DFT results

Ta$_{3}$Te$_{4}$Se$_{2}$ [C2/m, No. 12] / r2SCAN+rVV10 / density ρ: 8.81 g/cc / decomposition energy (negative if stable): 9 meV/atom / E$_{coh}$: 5.08 eV atom⁻¹ / total density of states (TDOS) at E$_{F}$: 0.34 per eV per atom
copper zirconium telluride Cu$_{2}$ZrTe$_{3}$ [C2/m, No. 12], wavelength: 633, thickness: 10 / GGA-PBEsol / power reflection coefficient at 633 nm: 43 % / Q$_{LSP}$ (−ε′/ε″) at 633 nm: 0.00 / L* colour parameter: 71 / a* value: -1 / CIELAB b*: 3 / C* (CIE L*C*h): 3
CdZnGe$_{2}$P$_{4}$ [I$\bar{4}$, No. 82] / at 0 K, r2SCAN+rVV10 / maximum r$_{ij}$^S: 3.80 pm/V / n³r^S in the optimum orientation: 133.6 pm/V / max. n³r^S/ε (ε parallel to the field): 10.55 pm/V
KTbS2 [R-3m] / r²SCAN (remark: 4f levels left out) / computed band gap: 2.67 eV
Zr$_{8}$C$_{3}$N$_{4}$ [R$\bar{3}$m, No. 166] / r²SCAN / G: 156 GPa / Young modulus: 381 GPa
titanium niobium carbide Ti$_{5}$NbC$_{5}$ [C2/m, No. 12] / r²SCAN / average volume per atom: 11.3 Å³ per atom
(210) intermetallic MnCo surface [Pm$\bar{3}$m, No. 221] / r²SCAN / electron work function: 4.04 eV
ordered CdTe$_{0.875}$S$_{0.125}$ [F$\bar{4}$3m, No. 216] / r2SCAN+rVV10 / density ρ: 5.68 g/cc / decomposition energy (negative if stable): 19 meV/atom / E$_{coh}$: 2.47 eV atom⁻¹
Co$_{3}$(C$_{2}$O$_{4}$)(SeO$_{3}$)$_{2}$ [C2/m, No. 12] / r2SCAN+rVV10 / average volume per atom: 11.9 Å³ per atom
potassium palladium oxide KPd$_{2}$O$_{3}$ [R$\bar{3}$m, No. 166] / HSE06 with spin-orbit coupling where it matters, averaged at 300 K, over all directions / HSE06 mean hole effective mass m$_{h}$*: 1.46 m_e
realgar (As4S4) [P21/c] / r2SCAN+rVV10 / formation energy: -0.16 eV atom⁻¹; vs measured: formation enthalpy -31.3 kJ/mol for AsS (realgar (α), 298 K)
intermetallic TaMo$_{3}$ [Pm$\bar{3}$n, No. 223] / r²SCAN / spin polarization of the current (negative for minority spin): 0.00 % / smallest unscreened plasma frequency for any polarisation direction: 3.92 eV / maximum plasma frequency over all directions: 3.92 eV / product of bulk resistivity and electron mean free path: 12.4 10⁻¹⁶ Ω m² / best-axis resistivity scaling figure of merit ρ$_{0}$ × λ: 12.4 10⁻¹⁶ Ω m² / resistivity × electron MFP, worst axis: 12.4 10⁻¹⁶ Ω m²
GeSiSe$_{3}$ [C2/m, No. 12] / r2SCAN+D4 / average volume per atom: 25.5 Å³ per atom
potassium tantalum niobium oxide K$_{4}$Ta$_{3}$NbO$_{12}$ [R$\bar{3}$m, No. 166], (11$\bar{2}$3) face / r²SCAN / surface energy γ: 1.30 J/m^2
cubic zirconium oxysulfide / r2SCAN+rVV10 / density ρ: 4.98 g/cc / decomposition energy (negative if stable): -46 meV/atom / E$_{coh}$: 6.81 eV atom⁻¹; vs measured: density 4.87 g/cm³ (cubic)
gallium(II) sulfide [R3m, No. 160] / HSE06+D3 / average volume per atom: 20.8 Å³ per atom; vs measured: GaS (P63/mmc): volume 21.57 Å³/atom (diffraction)
zirconium carbosulfide MAX phase / r²SCAN / electrical resistivity due to phonon scattering at 300 K in the direction of highest conductivity, calculated with r²SCAN: 13.40 μΩ cm
CaSmMgNbO6 [Pc] / r²SCAN / formation energy: -3.32 eV atom⁻¹
tungstic oxide [P2$_{1}$/c, No. 14] / HSE / computed direct gap E$_{g}$^dir: 3.21 eV; vs measured: WO3 (monoclinic, P21/c): band gap 2.8 eV
(321) CsCl-type LaAg surface [Pm$\bar{3}$m, No. 221] / r²SCAN / surface energy γ: 0.87 J/m^2
CsS3 [P-1] / HSE / computed band gap: 2.59 eV
wurtzite ZnS [P63mc] / AMSET (on r2SCAN's bands) / μ$_{e}$ in the photodiode: 293.0 cm²/Vs / hole drift mobility in the photodiode: 22.5 cm²/Vs
Cu$_{2}$InAlSe$_{2}$S$_{2}$ [C2, No. 5] / HSE / computed band gap: 1.74 eV
(20$\bar{1}$) monoclinic Pt$_{3}$Si surface / r²SCAN / electron work function: 5.45 eV
(10$\bar{1}$1) intermetallic Mg$_{5}$Pd$_{2}$ surface [P6$_{3}$/mmc, No. 194] / r²SCAN / surface energy γ: 1.01 J/m^2
MAX-phase Hf$_{2}$GeC / Ziman's formula (on r2SCAN's electron-phonon coupling, with PBEsol's spin-orbit correction) / r2SCAN phonon-limited temperature coefficient of resistivity α at 300 K with any correction for spin-orbit coupling: 0.363 % per K
CaSn(AsO$_{4}$)$_{2}$ [C2/c, No. 15] / HSE / computed direct gap E$_{g}$^dir: 4.41 eV / bandgap calculated with spin–orbit coupling (SOC): 4.31 eV
mercury antimonide HgSb$_{2}$ [P$\bar{3}$m1, No. 164] / r2SCAN+D4 / magnetization M: 0.00 μB per atom
h-yttrium indium oxide / DD-r2SCANH with spin-orbit coupling / offset of the lowest direct gap above the band gap computed with DD-r²SCANH: 0.29 eV
Tb2(CN2)NBr [Cmmm], (201) surface / r²SCAN (remark: 4f levels left out) / ionisation energy: 4.54 eV
EuLu2O4 [Pnma] / r²SCAN / compression modulus: 135 GPa
(101) intermetallic Sm$_{2}$RhCu surface [P2$_{1}$/m, No. 11] / r²SCAN / electron work function: 2.87 eV